DFT results

At the r2SCAN shifted to the HSE06 gap level, Be3(AsO4)2 (No. 15) shows a refractive index at 589 nm nearly parallel to a* of 1.68, a b-axis refractive index at 589 nm of 1.69 and a n (λ = 589 nm, E at 5° to c) of 1.72. According to r2SCAN+rVV10, Rb2Ag2ZrTeS3 (No. 1) has a band center ε_5s − E_VBM of occupied Te states of -10.23 eV, a number of electrons in occupied 5p states per Te atom of 4.8, a band center ε_5p − E_VBM of occupied Te states of -1.59 eV, a number of electrons in occupied 3p states per S atom of 4.9 and a band center ε_3p − E_VBM of occupied S states of -2.37 eV. According to HSE06, MnAl2Ge (Cmcm) has a computed VBM–CBM gap of 0.00 eV. At the r²SCAN level, Li2PaCoH8 (No. 10) shows a ΔHf of -0.32 eV per atom. At the r²SCAN level, Rh4B3 (R-3m) shows an ε2^inter(3 eV) of 14 and an ε2^inter(5 eV) of 9.8. According to r²SCAN, Tb3Rh3Ga8 (No. 71) (remark: 4f levels left out) has a computed VBM–CBM gap of 0.00 eV. At the r²SCAN level, LaCo2SnSb (No. 129) shows a computed VBM–CBM gap of 0.00 eV. According to GW (G0W0 from r2SCAN), Y3GaO6 (Cmc21) has a computed VBM–CBM gap of 6.03 eV. When it is measured, the band gap is 5.49 eV (powder, UV-visible absorption).